First-principles data

crystal & symmetry & case & theory & remark & result & expt. \\
\hline
PdBaTe & F-43m & in the CaPdTe lattice & PET-OMat-S (machine-learned potential) & - & lowest optical phonon at the zone centre (negative if imaginary) 115.3 cm⁻¹ & - \\
Mg2Zn3STe4 & R3m & - & r2SCAN+rVV10 & - & volume 28.3 Å³ per atom & - \\
InB3Sb4 & Cm & - & PBEsol & - & density of states within about 0.2 eV of the Fermi level 0.145 states/eV per atom & - \\
RhNiRu & I4mm & - & r2SCAN & - & volume 12.6 Å³ per atom & - \\
BaNaRb2F6 & Fm-3m & - & HSE06 & without LO-TO splitting & highest zone-center phonon frequency 370 cm⁻¹ & - \\
La2AgC & R-3m & on the lattice of Y2AgC & WC & - & density of states within about 0.2 eV of the Fermi level 0.689 states/eV per atom; mean Fermi velocity 3.118 10⁵ m/s & - \\
Cu2V3 & I4/mmm & - & r2SCAN+SOC & - & theoretical band gap 0.00 eV & - \\
Mg3Hf3NiPd5 & Cmm2 & - & PBEsol & - & density of states within about 0.4 eV of the Fermi level 0.588 states/eV per atom; highest zone-centre vibration of the computed cell 268.4 cm⁻¹; energy of mixing from MgHfPd2 and MgHfNi2 in the P4/mmm structure 1.206 meV/atom & - \\
GaAl2NiSr2 & P-6m2 & in the Sr2PdAl2Ga lattice & HSE06 & - & theoretical band gap 0.00 eV & - \\
ZrIn2Cl6 & P-3m1 & - & r2SCAN & - & mean electronic relative permittivity 3.840; long-wavelength refractive index (mean over directions) 1.960 & - \\
Cd2Li2Na2Se3S & C2 & - & r2SCAN+D3(BJ) & - & theoretical band gap 1.66 eV & - \\
lanthanum fluoride selenide (LaSeF) & R-3m & - & TASK & - & theoretical smallest direct gap 3.864 eV & LaSeF (P4/nmm): band gap 2.3 eV (powder, diffuse reflectance) \\
Si4C3Ge & P-43m & under 16 GPa pressure & r2SCAN & - & density of states within about 0.2 eV of the Fermi level 0.132 states/eV per atom & - \\
Cd3MgSeTe2S & Pm & - & TASK & - & theoretical band gap 1.68 eV & - \\
MoTaTi2C4 & P2/m & - & PBEsol & - & resistivity at 300 K 32.0 μΩ cm & - \\
stannite SnCu2BeSe4 & - & - & PET-OMAD-S (machine-learned potential) & - & volume 21.0 Å³ per atom & - \\